First-principles data

HSE06 hybrid DFT predicts that TiV2MoO6 (space group R3, No. 146) (remark: doubtful) has a calculated largest gap near E_F of 1.098 eV, a calculated energy gap between occupied and unoccupied states of 1.098 eV and a maximum local spin moment of 2.250 Bohr magnetons.

HSE06 hybrid DFT gives BaBiSe3 (space group P-1, No. 2) a calculated largest gap near E_F of 1.449 eV and a calculated energy gap between occupied and unoccupied states of 1.449 eV. Measurements on BaBiSe3 (orthorhombic BaBiSe3 type, P212121) find a band gap of 0.9 eV (powder, 300 K, diffuse reflectance).

B1WC predicts that a substitutional P impurity at the Sb site (P_Sb) in Al6As5Sb (space group R3, No. 146) (site fraction 1/4) has a calculated largest gap near E_F of 2.309 eV and a calculated energy gap between occupied and unoccupied states of 2.309 eV.

HSE06 hybrid DFT gives Pb3Sn2S2Se3 (space group R3m, No. 160) a calculated largest gap near E_F of 0.366 eV and a calculated energy gap between occupied and unoccupied states of 0.366 eV.

r2SCAN+rVV10 predicts that a substitutional Cd impurity at the La site (Cd_La) in rhombohedral perovskite lanthanum gallate (site fraction 1/8) has a calculated largest gap near E_F of 4.042 eV and a calculated energy gap between occupied and unoccupied states of 0.000 eV. As measured, undoped LaGaO3 (orthorhombic perovskite, Pnma) has a band gap of 4.4 eV.

DFT-LDA predicts that a substitutional Sb impurity at the Te site (Sb_Te) in Ga2SeTe2 (space group Cm, No. 8) (site fraction 1/14) has a calculated largest gap near E_F of 0.931 eV and a calculated energy gap between occupied and unoccupied states of 0.000 eV. Experimentally, undoped Ga2SeTe2 (defect zincblende, vacancies without long-range order, F-43m) has a band gap of 1.27 eV (optical transmission and reflectance).

DFT-LDA gives a substitutional Ti impurity at the Al site (Ti_Al) (site 1 of 3) in ordered Ga0.25Al0.75Sb (space group Cc, No. 9) (site fraction 1/12) (remark: doubtful) a calculated largest gap near E_F of 0.404 eV and a calculated energy gap between occupied and unoccupied states of 0.000 eV.

optPBE-vdW gives Ba4Sn3O10 (space group I4/mmm) a calculated largest gap near E_F of 1.583 eV and a calculated energy gap between occupied and unoccupied states of 1.583 eV.

evGW0@PBEsol predicts that neutral antisite Y on the Li sublattice (Y_Li) in YLF (space group I41/a, No. 88) (supercell size: 24 atoms) has a calculated largest gap near E_F of 7.318 eV and a calculated energy gap between occupied and unoccupied states of 3.592 eV. Experiment gives undoped LiYF4 (I41/a) an optical gap of 10.5 eV (host band transition energy).

HSE06 hybrid DFT predicts that a neutral Te monovacancy (V_Te) in silver bismuth telluride (space group R-3m, No. 166) (supercell size: 28 atoms) has a calculated largest gap near E_F of 0.447 eV and a calculated energy gap between occupied and unoccupied states of 0.447 eV. As measured, undoped AgBiTe2 (rocksalt (B1), Fm-3m) has a band gap of 0.3 eV.

DSH predicts that iron trigallide (space group P42/mnm, No. 136) has a calculated largest gap near E_F of 0.652 eV and a calculated energy gap between occupied and unoccupied states of 0.652 eV.

HSE12 predicts that Ga7P3As2Sb2 (space group Cm, No. 8) has a calculated largest gap near E_F of 0.561 eV and a calculated energy gap between occupied and unoccupied states of 0.561 eV.